Calculated properties

We ran DFT (PBEsol) on Nb2V3Fe (P63/mmc) and found that its mean atomic volume is 14.2 Å3/atom.
When BaGe3 (I4/mmm) is calculated with MACE-MPA-0 (machine-learned potential), the mean atomic volume is 25.4 Å3/atom.
When Sc₃As₂Te (C2/m, no. 12) is calculated with r2SCAN+SOC, the mean atomic volume is 22.1 Å3/atom.
We ran rev-vdW-DF2 on Cu4HfZrSe6 (Pm) and found that its mean atomic volume is 21.4 Å3/atom.
We ran PET-OMAD-S+D3(BJ) (machine-learned potential) on CuAgCd₄Ga₂Se₈ (Pm, no. 6) and found that its mean atomic volume is 24.5 Å3/atom.
We ran DFT (r2SCAN) on Cs₂MgPbAs₂ (P4̄m2, no. 115) and found that its mean atomic volume is 35.2 Å3/atom.
We ran MACE-MPA-0 (machine-learned potential) on SrMg6AlIn (P4mm) and found that its mean atomic volume is 25.1 Å3/atom.
We ran MACE-MPA-0 (machine-learned potential) on Rh₂CoAl₃ (P4/mmm, no. 123) and found that its mean atomic volume is 12.9 Å3/atom.
When LaCoGeN (P4/nmm, no. 129) is calculated with DFT (PBEsol), the mean atomic volume is 15.5 Å3/atom.
We ran HISS on Lu6IrO12 (R-3) and found that its mean atomic volume is 12.7 Å3/atom.
We ran DFT (r2SCAN) on Ti₂Ru₅Al₃ (P2/m, no. 10) and found that its mean atomic volume is 13.7 Å3/atom.
When Mg2CdTe3 (Cc) is calculated with PET-OMat-S (machine-learned potential), the mean atomic volume is 35.1 Å3/atom.
We ran DFT (r2SCAN) on TiCo2P2 (P-3m1) and found that its mean atomic volume is 12.8 Å3/atom.
When Ca₂Mn₃NiAs₄ (P4̄m2, no. 115) is calculated with PET-OMat-S (machine-learned potential), the mean atomic volume is 17.9 Å3/atom.
When LaTaN₂O (P2₁/m, no. 11) is calculated with MACE-MPA-0 (machine-learned potential), the mean atomic volume is 17.8 Å3/atom.
When In₃Al₃S₂Te₄ (Cm, no. 8) is calculated with rev-vdW-DF2, the mean atomic volume is 31.0 Å3/atom.
We ran DFT (r2SCAN) on La₅AgIn₄ (P4/mmm, no. 123) and found that its mean atomic volume is 30.3 Å3/atom.
When MgBrAt (C2/m, no. 12) is calculated with r2SCAN+D4+SOC, the mean atomic volume is 33.0 Å3/atom.
We ran DFT (PBEsol) on Zr₃TiN₄H₄ (I4mm, no. 107) and found that its mean atomic volume is 10.9 Å3/atom.
When Sn2GeZnO4 (Pm) is calculated with rVV10, the mean atomic volume is 18.2 Å3/atom.
We ran WC on K₂SBrCl₅ (I4mm, no. 107) and found that its mean atomic volume is 25.7 Å3/atom.
We ran PET-OMat-S (machine-learned potential) on CaFePN (P4/nmm, no. 129) and found that its mean atomic volume is 13.6 Å3/atom.
When Cd₂Nb₂O₇ (C2/m, no. 12) is calculated with DFT (r2SCAN), the mean atomic volume is 15.5 Å3/atom. As measured, Cd2Nb2O7 (Fd-3m) has a volume of 12.67 Å³/atom (diffraction).
We ran r2SCAN+SOC on BaCaZnN₂ (I4mm, no. 107) and found that its mean atomic volume is 19.8 Å3/atom.